DFT results

[r2SCAN] fluorite-type Ga2Au(111) surface, 7.0 Å thick: density of states within about 0.2 eV of the Fermi level = 0.382 states/eV per atom
[vdW-DF-cx] YCl [R-3m], 2D sheet, 2-layer slab: density of states within about 0.2 eV of the Fermi level = 1.803 states/eV per atom
[RPBE] CuSn, (10-10) slab, ~11 Å thick (remark: doubtful): density of states within about 0.2 eV of the Fermi level = 0.477 states/eV per atom
[r2SCAN+SOC] Pt3Pa [P6_3/mmc]: density of states within about 0.2 eV of the Fermi level = 0.444 states/eV per atom
[PBEsol] anti-NiAs-type NbN: density of states within about 0.2 eV of the Fermi level = 0.199 states/eV per atom, mean Fermi velocity = 4.789 10⁵ m/s
[RPBE] B2 RhFe(110) surface, 6.3 Å thick: density of states within about 0.2 eV of the Fermi level = 0.761 states/eV per atom, spin polarisation near the Fermi level = -58.07 %, largest spin moment on one atom = 3.287 μB
[LDA] W2GeSi3(010) surface [Cmmm], 11.9 Å thick: density of states within about 0.2 eV of the Fermi level = 0.495 states/eV per atom
[PBE] CoIrGeSi, (100) slab, slab thickness of about 14 Å, indexed in the ordered cell, Ge atoms nearest the surface replaced with Ti: density of states within about 0.2 eV of the Fermi level = 0.494 states/eV per atom
[PBEsol] ZnPdTi2 [P4mm]: density of states within about 0.2 eV of the Fermi level = 0.683 states/eV per atom, mean Fermi velocity = 3.040 10⁵ m/s
[r2SCAN] Pt2GeSi, (100) film, about 8 Å thick ({110} on the underlying tetragonal axes): density of states within about 0.2 eV of the Fermi level = 0.248 states/eV per atom
[PW91] Ru(11-20) surface, 9.5 Å thick: density of states within about 0.2 eV of the Fermi level = 1.444 states/eV per atom
[RPBE] C40 NbSi2 [P6422]: density of states within about 0.2 eV of the Fermi level = 0.367 states/eV per atom
[LDA] Co2CaAs2 [I4/mmm]: density of states within about 0.2 eV of the Fermi level = 0.647 states/eV per atom, spin polarisation near the Fermi level = 12.72 %, largest spin moment on one atom = 0.597 μB; vs measured: ordered moment 0.37 μB (for Co, 10 K, saturation magnetisation)
[PBEsol] ZrSiC2(010) surface [Pmc2_1], 12.5 Å thick (remark: doubtful: the average over energy may be far from the value at the Fermi level itself, and can even change the other way): density of states within about 0.2 eV of the Fermi level = 0.056 states/eV per atom
[LDA] Al2Ni(100) surface [C2/m], 18.9 Å thick: density of states within about 0.2 eV of the Fermi level = 0.416 states/eV per atom
[PBEsol] Cr3S4-type Ti2FeS4(001) surface, 10.5 Å thick: density of states within about 0.2 eV of the Fermi level = 0.789 states/eV per atom, spin polarisation near the Fermi level = -57.02 %, largest spin moment on one atom = 2.593 μB
[r2SCAN+SOC] WNb3Si8(010) surface [Immm], 12.2 Å thick: density of states within about 0.2 eV of the Fermi level = 0.375 states/eV per atom
[r2SCAN] AlTaTiC(11-20) surface [P-3m1], 6.2 Å thick: density of states within about 0.2 eV of the Fermi level = 0.514 states/eV per atom
[LDA] ZrTe2 [P-3m1]: density of states within about 0.2 eV of the Fermi level = 0.337 states/eV per atom, mean Fermi velocity = 5.574 10⁵ m/s
[PBE+D3(BJ)] 1T-PtSe2: density of states within about 0.2 eV of the Fermi level = 0.240 states/eV per atom
[optB88-vdW] Fe, (0001) slab, approx. thickness 10 Å, Ru instead of the outermost Fe: density of states within about 0.2 eV of the Fermi level = 1.201 states/eV per atom, spin polarisation near the Fermi level = 0.78 %, largest spin moment on one atom = 0.438 μB
[PBEsol] δ-HfN(001) surface, 9.1 Å thick: density of states within about 0.2 eV of the Fermi level = 0.437 states/eV per atom
[PBEsol] TiS(11-20) surface [P-6m2], 11.3 Å thick: density of states within about 0.2 eV of the Fermi level = 0.828 states/eV per atom
[revPBE] CsCl-type AgLi: density of states within about 0.2 eV of the Fermi level = 0.293 states/eV per atom, mean Fermi velocity = 10.20 10⁵ m/s